First-principles data

## Sc$_2$Rh$_5$SiB$_2$ (P4/mbm)
r2SCAN meta-GGA results
share of the equilibrium shape on {001}: 0.0 %

## Sc$_7$NbMo$_{12}$O$_{48}$ (P1)
HSEsol results
energy of formation: -2.50 eV per atom

## rhombohedral KNbO3 (R3m)
r2SCAN meta-GGA results
energy of formation: -2.78 eV per atom
measured: KNbO3 (orthorhombic perovskite, Amm2): formation enthalpy = -1336 kJ/mol, or -2.769 eV/atom (powder, 298 K, oxide melt solution calorimetry with thermochemical cycle)

## beta1-Cu3Al (Fm-3m), (110) surface
r2SCAN meta-GGA results
surface energy: 1.59 J/m²

## Hf$_3$O$_3$N$_2$ (Cmcm)
r2SCAN meta-GGA results
density: 9.12 g/cm³
energy above competing phases: 25 meV/atom
cohesive energy: 7.65 eV/atom

## BaYCuS$_3$ (Cmcm)
r2SCAN+rVV10 results
elongation of the equilibrium shape: 1.1
flatness of the equilibrium shape: 1.045
share of the equilibrium shape on its main form of face: 49 %
mean surface energy of the equilibrium shape: 0.71 J/m²
formation energy of a 5 nm particle: -1.876 eV per atom
sphericity of the equilibrium shape: 0.89

## Hg8Cd3PtTe8S4 (Cm), no spin
r2SCAN+rVV10 results
volume: 30.1 Å³ per atom

## Tl$_5$PbBi$_2$ (110) (Pbam)
r2SCAN meta-GGA results
remark: on (110), C next to Tl, H to Bi
barrier to splitting gaseous CH4 in r2SCAN: 2.55 eV
energy of CH4's fragments side by side in r2SCAN: 2.12 eV
transition-state energy for splitting CH4 in r2SCAN: 2.55 eV

## LaCuSn (10$\bar{1}$2) (P6$_3$/mmc)
r2SCAN meta-GGA results
work function: 3.22 eV

## ZrAl$_2$Si (112) (I$\bar{4}$m2)
r2SCAN meta-GGA results
surface energy: 1.36 J/m²

## inverse spinel nickel gallate (Imma)
r2SCAN+U+rVV10 results
density: 6.21 g/cm³
energy above competing phases: 6 meV/atom

## Pa2CCl2 (R-3m), (0001) surface
r2SCAN+D4 results
work function: 4.18 eV

## CaScPd2 (Fm-3m), (111) surface
r2SCAN meta-GGA results
surface energy: 1.05 J/m²

## MAX-phase chromium aluminum carbide
r2SCAN, at 300 K with vibrations results
volume at 300 K with vibrations by r2SCAN: 11.42 Å³ per atom

## Nb$_{15}$MoB$_{16}$ (Cmm2)
r2SCAN meta-GGA results
energy of formation: -0.83 eV per atom

## BaPt2In3 (C2/m)
r2SCAN meta-GGA results
volume: 24.0 Å³ per atom